First-principles data

crystal & symmetry & theory & remark & result & lab value \\
\hline
K5Cu4O7(O2) & P1, triclinic & r2SCAN & the magnetic order is undecided & largest atom-resolved magnetic moment 0.42 Bohr magnetons; μ_0M_s 0.04 T; magnitude of the spin polarization at the Fermi level 98 %; energy by which FM order is favored over the best competing order 0.0 meV per magnetic atom & - \\
RbTlCa2F6 & Fm-3m, cubic & r2SCAN0 & - & cell volume per atom 17.5 A^3/atom & - \\
NiAs-type TiTe & P63/mmc & r2SCAN & - & cell volume per atom 21.4 A^3/atom & volume = 20.34 Å³/atom (diffraction) \\
Cr2TeSeI & Pnma, orthorhombic & r2SCAN & - & formation energy -0.59 eV/atom & - \\